Calculations on the (010) facet of scotlandite (PbSO3) (8.1 Å thick) with DFT-PBE yield an electron affinity χ of 3.4 eV.
With DFT-r2SCAN, we obtain for the (010) surface of Pb3Se2Te (space group C2/m) (13.4 Å film) an electron affinity χ of 3.9 eV.
With DFT-HSE06, we obtain for the (10-11) facet of Mg3P2 (space group P-3m1) (12.5 Å thick) a calculated bandgap energy of 2.1 eV. In experiments on bulk Mg3P2 (Ia-3), the band gap is 1.6 eV (approximate value).
Calculations on Cs2PdF6 (space group Fm-3m) with DFT-PBEsol yield a cell parameter a of 8.952 Å. Experimentally, it has a = 9 Å (cubic, X-ray powder diffraction).
Calculations on the (100) facet of ordered Zr0.5Ti0.5Si (space group Pmn21) (7.4 Å thick) with DFT-PBE (remark: doubtful: it includes the strain energy of another functional's geometry) yield a surface energy per unit area of 1.8 J m-2.
With DFT-r2SCAN, we obtain for HfReSi (space group P-62m) a cell volume per atom of 16 Å³ per atom.
Calculations on a neutral As-on-S antisite in Ag3AsS4 (space group P-43m) (32-atom cell) with DFT (LDA) (remark: doubtful) yield an electronic DOS in a window of about ±0.4 eV centered on the Fermi energy of 0.254 states/eV per atom.
Calculations on a free-standing 2D crystal of CuAlI4 (space group C2/m) (1-layer slab) with PET-OMAD-S+D3(BJ) (machine-learned potential) yield a formation enthalpy of -0.6 eV/atom.
Calculations on a free-standing 2D crystal of ordered Sn0.5Ge0.5Te0.75Se0.25 with DFT-PBEsol (remark: doubtful) yield an electron affinity χ of 3.3 eV.
With PBEsol+D3, we obtain for neutral V_As (next to 3 Al and 1 Ga) in GaAl2As3 (space group P3m1) (periodic cell with 24 atoms) (remark: doubtful: the moment doesn't fit the electron count, so bands are partly filled on this k-mesh) a net magnetic moment of the simulation cell (spin only) of 0.822 Bohr magnetons and a largest atomic spin magnetic moment of 0.143 Bohr magnetons.
Calculations on alpha-PbO2-type GeO2 with DFT-PBE yield a calculated bandgap energy of 1.5 eV. Measurements on GeO2 (rutile, P42/mnm) find a band gap of 4.68 eV (10 K, optical absorption).
Calculations on a free-standing 2D crystal of VS2 (space group P-3m1) (2 monolayers) with DFT-PBEsol yield an electronic DOS in a window of about ±0.2 eV centered on the Fermi energy of 0.692 states/eV per atom.